Calculated properties

formula	space group	system	theory	result	expt.
TiCoSi	Pnma	no spin	r2SCAN	E_f -0.76 eV/atom	-
Ca4H6O	P42/nmc	-	HSE06	magnetic moment per atom 0.00 μB per atom	-
PaCF	C2/m	-	r2SCAN	shear modulus 67.8 GPa; Young's modulus 173 GPa	-
LiFe3Ni12	Im-3m	-	r2SCAN	site magnetic moment (max.) 3.13 μ_B; magnetization 1.16 T; spin polarization ratio at the Fermi energy (absolute value) 36 %; energy by which FM order is favored over the best competing order 78 meV per magnetic atom	-
Fe3Pd8(112) slab	C2/m	-	r2SCAN	vacuum work function 4.65 eV	-
alpha-NaFeO2	R-3m	-	r2SCAN+U	volume per atom 10.6 Å3/atom	NaFeO2 (Pna21): volume = 13.60 Å³/atom (diffraction)
kesterite-type Ag2ZnGeS4	-	-	HSE06	calculated band gap E_g 2.16 eV	Ag2ZnGeS4 (phase not stated): band gap = 2.5 eV (powder)
CoAs2O6	P-31m	-	r2SCAN+U+rVV10	site magnetic moment (max.) 2.67 μ_B; magnetization 0.00 T; energy by which FM order is favored over the best competing order -7 meV per magnetic atom	ordered moment = 2.66 μB (for Co, low-temperature neutron powder diffraction)
Fe3Rh4Ga	P4/mmm	-	r2SCAN	site magnetic moment (max.) 3.41 μ_B; magnetization 1.43 T; spin polarization ratio at the Fermi energy (absolute value) 73 %; energy by which FM order is favored over the best competing order 26 meV per magnetic atom	-
HoNiAl(20-21) slab	P-62m	no spin	r2SCAN	γ_surf 1.52 J m-2	-
Mg2RuO4	P4122	-	HSE06	calculated minimum direct energy gap 2.25 eV; ρ 4.66 g/cm3; signed distance to the hull of all other phases (positive above) 7 meV/atom	-
Mg2Cd2TeSe3	C2	-	HSE06	calculated minimum direct energy gap 2.34 eV	-